Compound & Symmetry & Case & Theory & Volume [Å³ per atom] & lab value \\
\hline
TiRu$_{2}$IrO$_{8}$ & P2/m & +1.6% strain applied along the [100] axis & SevenNet-0 (machine-learned potential) & 10.9 & - \\
VAsBr & Cmmm & at 3 GPa & PBEsol & 19.9 & - \\
wurtzite CdSe & - & - & MACE-MPA-0+D3(BJ) (machine-learned potential) & 29.0 & volume 28.05 Å³/atom (diffraction) \\
wurtzite CdS & - & - & Stillinger-Weber (force field) & 24.8 & volume 25.12 Å³/atom (diffraction) \\